First-principles data

Formula	Symmetry	System	observed	Theory	Remark	Result
Y<sub>6</sub>CoBiSb	P-6, #174	under biaxial strain of +2% in the (10-10) plane	-	PBEsol+DMFT	-	maximum dynamically screened moment of a d shell in the paramagnetic state 0.231 μB; maximum instantaneous local moment of a d shell 1.498 μB; quasiparticle mass enhancement 1.063
C4H8N2OS	P21/c	at 4 GPa	C4H8N2OS (P21/c) at ambient pressure: volume = 10.29 Å³/atom (298 K, diffraction)	rVV10	doubtful: the cell isn't fully relaxed	V/N 8.0 A^3/atom
MoWCr4	Pmma	-	-	r²SCAN	-	density of states within about 0.4 eV of the Fermi energy 1.210 states/eV per atom
Na2LiCa6N3Se3	C2/m	+1.5% biaxial strain in the (100) plane	-	HSE	-	calculated minimum vertical band gap 1.795 eV